{"formula": "monoclinic Cd1 Cl4 Zn1", "sg": "C2/m", "case": "two-dimensional structure, 1-layer", "xc": "PBEsol+D3(BJ)", "electron affinity [eV]": 3.8}
{"formula": "(010) orthorhombic Al3 As2 Sb1 surface", "sg": "Imm2", "case": "film thickness 12.4 Å", "xc": "GGA-PBEsol", "electron affinity [eV]": 4.4}
{"formula": "(11-20) rhombohedral Al1 Ga1 In2 N4 surface", "sg": "R3m", "case": "film thickness 6.7 Å", "xc": "SCAN", "electron affinity [eV]": 4.4}
{"formula": "(10-10) wurtzite CdSe surface", "sg": "P6_3mc", "case": "film thickness 11.2 Å", "xc": "GGA-PBEsol", "electron affinity [eV]": 4.5, "expt.": "CdSe (hexagonal, P63mc): electron affinity = 4.95 eV"}
{"formula": "trigonal As1 Br1 Zr1", "sg": "P3m1", "case": "two-dimensional structure, layer count 2", "xc": "vdW-DF-cx", "remark": "doubtful", "electron affinity [eV]": 5.1}
{"formula": "Bi1 Br6 Sb1", "case": "two-dimensional structure", "xc": "GGA-PBE", "electron affinity [eV]": 4.3}
{"formula": "(001) orthorhombic O2 Ti1 surface", "sg": "Pnma", "case": "film thickness 18.1 Å", "xc": "r²SCAN", "electron affinity [eV]": 3.8, "expt.": "O2 Ti1 (rutile, P42/mnm): electron affinity = 4 eV (single crystal, vacuum-reduced n-type, derived using Au work function 4.9 eV, Au Schottky barrier height)"}
{"formula": "(010) monoclinic As5 Ga3 In2 surface", "sg": "Cm", "case": "film thickness 6.2 Å", "xc": "HSE", "electron affinity [eV]": 4.4}
{"formula": "chalcopyrite AgInSe2", "sg": "I-42d", "case": "(110) surface, 13.1 Å film", "xc": "GGA-PBE", "electron affinity [eV]": 4.8}
{"formula": "monoclinic Bi1 Sb1 Se1 Te2", "sg": "C2/m", "case": "two-dimensional structure, 1-layer", "xc": "LDA", "electron affinity [eV]": 4.7}
{"formula": "wurtzite ZnS", "sg": "P63mc", "case": "(10-10) surface, 16.7 Å film", "xc": "PBE0@PBE", "electron affinity [eV]": 3.2, "expt.": "ZnS (phase not stated): electron affinity = 3.9 eV (300 K)"}
{"formula": "Ge5Si", "sg": "Imm2", "case": "(010) surface, 6.1 Å film, hydrogen-capped", "xc": "r²SCAN", "electron affinity [eV]": 3.2}
{"formula": "(11-20) rhombohedral Na1 S2 Y1 surface", "sg": "R-3m", "case": "film thickness 3.9 Å", "xc": "r²SCAN", "electron affinity [eV]": 2.3}
{"formula": "(010) monoclinic Hf1 O7 Si1 Y2 surface", "sg": "Cm", "case": "film thickness 4.6 Å", "xc": "GGA-PBEsol", "electron affinity [eV]": 1.6}
{"formula": "Al1 Cl6 Ga1", "case": "Pb incorporated on the Ga sublattice in a sheet, substituted fraction x = 1/4", "xc": "PBE0@PBE", "electron affinity [eV]": 6.2}
{"formula": "rhombohedral In2 S1 Se1", "sg": "R3m", "case": "two-dimensional structure, layer count 2", "xc": "rVV10", "remark": "doubtful", "electron affinity [eV]": 5.1}
{"formula": "rhombohedral In1 Se1", "sg": "R3m", "case": "two-dimensional structure, layer count 3", "xc": "HSE06@PBE", "electron affinity [eV]": 4.4, "expt.": "In1 Se1 (layered, R3m): electron affinity = 4.45 eV (few layers)"}
{"formula": "(001) monoclinic Ge2 O6 Sn1 surface", "sg": "C2/c", "case": "film thickness 5.3 Å", "xc": "LAK", "electron affinity [eV]": 5.4}
{"formula": "(0001) rhombohedral Ga1 In1 O3 surface", "sg": "R-3", "case": "film thickness 4.7 Å", "xc": "PBE0@PBE", "electron affinity [eV]": 3.3}
{"formula": "hexagonal Ga1 In1 Se2", "sg": "P6_3mc", "case": "two-dimensional structure, layer count 2", "xc": "r²SCAN+D3(BJ)", "remark": "doubtful", "electron affinity [eV]": 4.6}
{"formula": "I1 In1 Te1", "case": "two-dimensional structure", "xc": "LDA", "electron affinity [eV]": 4.4}
{"formula": "(11-20) wurtzite CdS surface", "case": "film thickness 6.3 Å", "xc": "r²SCAN", "electron affinity [eV]": 3.9, "expt.": "CdS (P63mc): electron affinity = 4.5 eV"}
{"formula": "(100) tetragonal As1 Be1 Li1 surface", "sg": "P4/nmm", "case": "film thickness 9.4 Å", "xc": "r²SCAN+D3(BJ)", "electron affinity [eV]": 3.0}
{"formula": "Bi1 S2 Sb1 Te1", "case": "two-dimensional structure", "xc": "r²SCAN", "electron affinity [eV]": 4.8}